Calculated properties

formula	space group	case	functional	remark	formation energy [eV/atom]	observed
orthorhombic CuPdSn₈	C222	-	r2SCAN meta-GGA	-	-0.01	-
rhombohedral Cs₈BaPbBr₁₂	R3̄	-	revPBE	doubtful: it includes the strain energy of another functional's geometry	-1.78	-
trigonal Pt₂NiCuAl₅	P3m1	-	DFT (PBE)	doubtful: it includes the strain energy of another functional's geometry	-0.43	-
monoclinic ScSiGeNbTe₈	Cm	-	r2SCAN meta-GGA	doubtful: it includes the strain energy of another functional's geometry	-0.41	-
orthorhombic LiH₂OBr	Cmcm	-	PBE+D3	-	-1.37	formation enthalpy -662.4 kJ/mol (powder, 298.15 K, National Bureau of Standards evaluation of thermochemical measurements)
Hf2ZrSe6	C2/m	sheet, 1 layer	vdW-DF-C09	-	-1.30	-
hexagonal Pd₆GeSi₂	P6̄2m	-	PET-OMat-S (machine-learned potential)	-	-0.62	-
trigonal TaNbN	P31m	-	r2SCAN meta-GGA	-	-1.07	-